SevenNet-l3i5+D3(BJ) (machine-learned potential) run on YBiO2I2 (space group P4mm, tetragonal) (remark: without LO-TO splitting) finished: highest optical phonon frequency at Γ = 464 cm-1
HISS run on LuTiNO2 (space group I2_12_12_1, orthorhombic) finished: aggregate shear-wave velocity VS = 3.663 km s⁻¹, θD from the mean sound velocity = 545.9 K
DFT-PBEsol run on alpha-GeTe (space group R3m) finished: softest optical mode frequency at q = 0 (negative if unstable) = 80.46 cm-1, Tr(κL)/3 at 300 K = 3.954 W/m·K, κL perpendicular to c at 300 K = 4.329 W/m·K, κL along the c axis at 300 K = 3.204 W/m·K, average κL at 300 K (isotopically pure) = 4.040 W/m·K; vs measured: thermal conductivity 8 W/(m K) (300 K), thermal conductivity 3 W/(m K) (300 K, lattice part), thermal conductivity 3 W/(m K) (1e+21 carriers per cm³, 300 K, lattice part, pristine, p-type)
DFT-PBEsol run on Cs2HgFBr3 (space group Immm, orthorhombic) finished: formation energy = -1.56 eV per atom
DFT-PBEsol run on NaGaIn2Cl6 (space group R-3) finished: aggregate shear-wave velocity VS = 1.308 km s⁻¹, θD from the mean sound velocity = 149.2 K
DFT-r2SCAN run on B2AsSb (space group R3m, rhombohedral), +2.4% biaxial strain parallel to (0001) finished: lattice parameter along the a axis = 3.644 angstrom, lattice constant c = 17.36 angstrom, theoretical density = 5.448 g/cm³, mean nearest-neighbour (NN) spacing = 2.144 angstrom, shortest As–neighbor distance in the first coordination shell = 2.065 angstrom, largest As–ligand distance in the first coordination shell = 2.203 angstrom
DFT-PBEsol run on TaWMoRu (space group F-43m, cubic) finished: elastic constant C44 = 118.6 GPa, ν_VRH = 0.316, polycrystalline longitudinal sound velocity = 5.467 km s⁻¹, aggregate shear-wave velocity VS = 2.836 km s⁻¹, θD from the mean sound velocity = 379.5 K
DFT-r2SCAN run on In2S2Se (space group I4_1md, tetragonal) finished: calculated energy band gap = 2.15 eV
HSE12s run on Rh2NiAl3 (space group P4/mmm) finished: calculated energy band gap = 0.00 eV
DFT-HSE06 run on beta-CuCNS (space group R3m, rhombohedral) finished: formation energy = 0.09 eV per atom
PET-OMat-S (machine-learned potential) run on NaAuBaSe2 (space group P2/c, monoclinic) finished: cell volume per atom = 31.0 Å³ per atom
DFT-PBEsol run on MgZnCdSe2Te (space group P1) finished: cell volume per atom = 27.4 Å³ per atom
HSEsol run on In2Ga2STe3 (space group P3m1) finished: calculated energy band gap = 0.57 eV
BEEF-vdW run on YRh3Al2 (space group P6/mmm, hexagonal), at the lattice parameters of YCu3Al2 finished: calculated energy band gap = 0.00 eV
rVV10 run on Tl3TeI (space group C2/m, monoclinic) finished: average electron effective mass = 0.31 m_e
AM05 run on Zr2FeGe (space group P2_1/m, monoclinic) finished: N(E) within ~0.2 eV of EF = 0.709 states/eV per atom
DFT-PBEsol run on Bi2Te2O7 (space group C2/m, monoclinic), -1% [100] uniaxial strain (remark: without LO-TO splitting) finished: highest optical phonon frequency at Γ = 677 cm-1
HSEsol run on AlBN2 (space group P3m1, trigonal) finished: calculated energy band gap = 5.46 eV
DFT-PBEsol run on CrPt (space group P4/mmm, tetragonal) (remark: not the ground state) finished: formation energy = -0.14 eV per atom
DFT-r2SCAN run on palmierite-type Sr3V2O8, -1.2% biaxial strain parallel to (0001) finished: lattice parameter along the a axis = 5.542 angstrom, lattice constant c = 20.27 angstrom, theoretical density = 4.552 g/cm³, mean nearest-neighbour (NN) spacing = 1.883 angstrom, shortest V–neighbor distance in the first coordination shell = 1.696 angstrom, largest V–ligand distance in the first coordination shell = 1.708 angstrom; vs measured: unstrained Sr3V2O8 (trigonal R-3m): a = 5.622, c = 20.115 Å (300 K, powder XRD)
DFT-PBEsol run on SrZnGeS4 (space group I-4, tetragonal) finished: K0 = 36 GPa
DFT-PBEsol run on KBrF6 (space group R-3m, rhombohedral) finished: formation energy = -1.60 eV per atom
DFT (LDA) run on Co3Ga2Ge (space group Cmmm), +2.4% shear strain between [100] and [001] finished: N(E) within ~0.2 eV of EF = 0.509 states/eV per atom, DOS spin polarization near EF = 35.26 %, largest single-site spin moment (m_max) = 0.532 μ_B
DFT-PBEsol run on Na2ZnSiSe4 (space group I-4, tetragonal) finished: formation energy = -0.78 eV per atom
DFT-r2SCAN run on YCuSnSe2S (space group Cc, monoclinic), -1.2% biaxial strain parallel to (100) finished: softest optical mode frequency at q = 0 (negative if unstable) = 48.76 cm-1, mean electronic dielectric constant ε∞ = 9.012, n∞ (orientational average) = 3.002
HSE12s run on RbTlCuAuI4 (space group C2), +0.5% uniaxial strain along [100] (remark: without LO-TO splitting) finished: highest optical phonon frequency at Γ = 238 cm-1
DFT (LDA) run on SnSe2 (space group R-3m, rhombohedral) (remark: without LO-TO splitting) finished: highest optical phonon frequency at Γ = 244 cm-1
DFT-HSE06 run on NaAgF6 (space group R-3, rhombohedral), +2% [1-100] uniaxial strain finished: calculated energy band gap = 3.59 eV
DFT-PBEsol run on AuBiF4 (space group I4_1/amd, tetragonal) finished: mean electronic dielectric constant ε∞ = 4.107, n∞ (orientational average) = 2.027, double refraction (ne − no) = 0.009
MN15 run on KSeO2F (space group P21/m) finished: calculated energy band gap = 7.18 eV
WC run on LuMo5 (space group P4/mmm, tetragonal) finished: calculated energy band gap = 0.00 eV
PET-OMat-S (machine-learned potential) run on YAgGa2Al (space group I-4m2, tetragonal) finished: cell volume per atom = 19.3 Å³ per atom